First-principles data

KLiBeF4 in C2/c, #15; r²SCAN+rVV10; volume: 15.3 Å³ per atom
KRu2B2 in I4/mmm, #139; r2SCAN meta-GGA; volume: 18.3 Å³ per atom
AgAuF4 in C2/m, #12; r²SCAN+rVV10; volume: 14.7 Å³ per atom [experiment: AgAuF4 (I4/mcm): volume 15.12 Å³/atom (diffraction)]
t-BaSnF4; r2SCAN meta-GGA; volume: 17.4 Å³ per atom
BaSbS2F in P21; r²SCAN+rVV10; volume: 25.5 Å³ per atom
Ba2Cd2P in R-3m, #166; r2SCAN meta-GGA; volume: 33.5 Å³ per atom
GeSiO3 in R-3, #148; rev-vdW-DF2; volume: 12.4 Å³ per atom
Tl5Te3 in I4/mcm; r²SCAN+rVV10; volume: 31.9 Å³ per atom [experiment: volume 31.44 Å³/atom (diffraction)]
CaIr2P2 in P3_221, #154; r2SCAN meta-GGA; volume: 17.8 Å³ per atom [experiment: volume 17.74 Å³/atom (diffraction)]
Na2Ta2O5F2 in Cm, #8; r2SCAN meta-GGA; volume: 13.1 Å³ per atom
RbHgCl in P4/nmm, #129; r²SCAN+rVV10; volume: 32.1 Å³ per atom
Ti2NbMo2 in I4/mmm, #139; r2SCAN meta-GGA; volume: 16.5 Å³ per atom
GaHF2 in I4mm; HSE06+D3; volume: 14.3 Å³ per atom
ScNiGa2 in Cmcm, #63; r2SCAN meta-GGA; volume: 15.3 Å³ per atom [experiment: volume 15.59 Å³/atom (diffraction)]
Mg3Au2 in P4/mbm, #127; r2SCAN meta-GGA; volume: 19.1 Å³ per atom
LiBC2 in Cmcm, #63; r2SCAN meta-GGA; volume: 8.2 Å³ per atom
AcAu5In in I-4m2, #119; r2SCAN meta-GGA; volume: 21.2 Å³ per atom
Ti2Zn2GaAl3 in Cmmm, #65; r2SCAN meta-GGA; volume: 15.0 Å³ per atom
Ba2Y3Si2O8F5 in Pba2, #32; r2SCAN meta-GGA; volume: 14.3 Å³ per atom [experiment: volume 14.42 Å³/atom (293 K, diffraction)]
BaMg2Ge2 in I4/mmm; r²SCAN+rVV10; volume: 24.4 Å³ per atom [experiment: volume 24.71 Å³/atom (diffraction)]
Li2CaTl in Fm-3m; r2SCAN meta-GGA; volume: 21.8 Å³ per atom
Re3B4C in P-6m2, #187; r2SCAN meta-GGA; volume: 9.3 Å³ per atom
ScZr3N4 in Pm-3m; r2SCAN meta-GGA; volume: 11.9 Å³ per atom
CdSbS3 in P-1, #2; r²SCAN+rVV10; volume: 23.5 Å³ per atom
Zn2AlSbSe2 in Pmn21; r²SCAN+rVV10; volume: 24.6 Å³ per atom
Ir2ZnAl in P4/mmm, #123; r2SCAN meta-GGA; volume: 13.4 Å³ per atom
K2TeI2Cl4 in C2/m, #12; r²SCAN+rVV10; volume: 33.1 Å³ per atom
ZnB2Se4 in I-4, #82; r2SCAN meta-GGA; volume: 18.7 Å³ per atom
Bi2InS4Cl in C2/m, #12; r2SCAN meta-GGA; volume: 24.2 Å³ per atom
CrB-type TaB; r2SCAN meta-GGA; volume: 11.2 Å³ per atom [experiment: volume 11.21 Å³/atom (diffraction)]
BaNi2Ge in Pmmn, #59; r2SCAN meta-GGA; volume: 26.7 Å³ per atom
CdTi2Si2N5 in R-3m, #166; r²SCAN+rVV10; volume: 11.6 Å³ per atom